Li₂Be₃Ge (space group R-3m) / DFT-r2SCAN / theoretical density: 2.71 g/cm^3 / signed distance to the hull of all other phases (positive above): 214 meV per atom / cohesive energy E_c: 3.06 eV atom⁻¹ / N(E_F): 0.16 per eV per atom
CaY₃Au₄ (space group Im-3m) / DFT-PBE / net magnetization: 0.00 Bohr magnetons per atom
NaMn2SbS (space group P4mm) / DFT-r2SCAN / average volume per atom: 25.1 Å^3/atom
NaCuTe (space group Pnma) / DFT-r2SCAN / net magnetization: 0.00 Bohr magnetons per atom
Na3PS4 (space group Pmn21) / r2SCAN+rVV10 / enthalpy of formation: -0.98 eV atom⁻¹
KCdScTe₃ (space group Cmcm) / r2SCAN, of the electrons alone, at long wavelengths / refractive index n: 2.679 / optical anisotropy Δn: 0.618
CuScS2 (space group P3m1) / DD-r2SCANH with spin-orbit coupling / theoretical band gap: 1.74 eV; vs measured: band gap = 1.8 eV (optical absorption)
BiHgO2Br (space group P21/m) / r2SCAN+D4, averaged at 300 K / average hole effective mass: 1.97 m_e
Si₁₅N₁₉ (space group C2/m) / DFT-r2SCAN / minimum interband spacing to the next-higher band over near-edge electron states: 0.19 eV / smallest energy separation to the next band among states near the valence band maximum: 0.57 eV / splitting between the spin-up and spin-down conduction band minima: 0.00 eV / splitting between the spin-up and spin-down valence band maxima: 0.00 eV
LaAgCdP₂ (space group P3m1) / DFT-HSE06 / theoretical band gap: 1.17 eV
Sr₂Ga₂S (space group R-3m) / DFT-PBEsol / square-wire resistivity ρ (w = 8 nm, T = 300 K): 62.6 micro-ohm cm
Rb₂PdSe₂ (space group Immm) / an optimally tuned hybrid (PBE-based, with a spin-orbit correction) / theoretical smallest vertical gap minus fundamental gap at the optimally tuned hybrid level: 0.72 eV
Zn(ClO₄)₂ (space group P2₁/c) / r2SCAN+rVV10 / theoretical density: 3.14 g/cm^3 / signed distance to the hull of all other phases (positive above): 162 meV per atom / cohesive energy E_c: 2.74 eV atom⁻¹
HfSeS2 (space group P21/m) / r2SCAN+rVV10 / net magnetization: 0.00 Bohr magnetons per atom
Li₂SeI₆ (space group C2/m) / r2SCAN, of the electrons alone, at long wavelengths / optical anisotropy Δn: 1.742 / refractive index n: 2.702
LaBiO₂Se (space group I4mm) / DFT-r2SCAN (remark: without LO-TO splitting) / highest phonon wavenumber at q = 0 (without LO–TO splitting): 434 cm⁻¹
La₂Hf₃O₉ (space group Pmma) / DFT-r2SCAN / enthalpy of formation: -3.78 eV atom⁻¹
K2PaSbO6 (space group Fm-3m) / DFT-HSE06 / theoretical band gap: 5.07 eV
CaPt2Al2 (space group I4/mmm) / DFT-PBEsol / average volume per atom: 18.5 Å^3/atom
Ba2OsH6 (space group Fm-3m) / r2SCAN+D3 / average volume per atom: 14.3 Å^3/atom
La₃Si₆N₁₁ (space group P4bm) / DFT-r2SCAN / enthalpy of formation: -1.53 eV atom⁻¹
BaTiGe3O9 (space group P-6c2) / r2SCAN+rVV10 / theoretical density: 4.46 g/cm^3 / signed distance to the hull of all other phases (positive above): 34 meV per atom / cohesive energy E_c: 5.65 eV atom⁻¹
Cs₃BAs₂ (space group Immm) / r2SCAN+rVV10 / theoretical density: 3.98 g/cm^3 / signed distance to the hull of all other phases (positive above): 20 meV per atom / cohesive energy E_c: 2.99 eV atom⁻¹; vs measured: Cs3BAs2 (monoclinic): density = 3.929 g/cm³ (single crystal, X-ray density)
tin(II) bromide iodide (SnIBr) (space group Pnma) / DFT-r2SCAN / principal EFG component V_zz at I: -31.86 10²¹ V/m² / asymmetry parameter of the electric field gradient at the iodine site: 0.00 / highest ¹²⁷I nuclear quadrupole resonance (NQR) frequency: 159.0 MHz
Hg2Zn2TeSe3 (space group C2) / r2SCAN+rVV10 / net magnetization: 0.00 Bohr magnetons per atom
lanthanum tantalate (LaTaO₄) (space group C2/c) / DFT-HSE06 / theoretical band gap: 5.69 eV
SiNCl (space group Pca2₁) / r2SCAN+D4 / signed distance to the hull of all other phases (positive above): -10 meV per atom
SbPSO₇ (space group P1), element: Sb / DFT-r2SCAN / span of antimony-121 isomer shifts δ over all sites: 0.00 mm/s / quadrupolar coupling at the ¹²¹Sb nucleus: 10.49 mm/s
2H-LiNbS₂ / r2SCAN+rVV10, averaged at 300 K / average hole effective mass: 0.57 m_e
NaTaO3 (space group R3m) / DFT-r2SCAN / enthalpy of formation: -2.88 eV atom⁻¹; vs measured: NaTaO3 (orthorhombic perovskite, Pnma): formation enthalpy = -1378 kJ/mol (powder, 298 K, oxide melt solution calorimetry with thermochemical cycle)
K2Li3InO4 (space group P21/c) / DFT-r2SCAN / largest principal value of the r2SCAN BTE lattice thermal conductivity tensor at 300 K: 2.13 W/m·K / phonon mean-free-path at a normalised accumulated thermal conductivity of 0.5 at 300 K (Peierls–Boltzmann equation, r²SCAN): 13.9 nm / isotope-pure κ_ph at T = 300 K, averaged over directions (BTE, r2SCAN): 1.62 W/m·K / τ_4ph⁻¹/τ_tot⁻¹ for heat-carrying modes (r2SCAN-BTE, T = 300 K): 16 %
RbAuH₂ (space group P6₃/mmc) / DFT-r2SCAN / theoretical band gap: 3.32 eV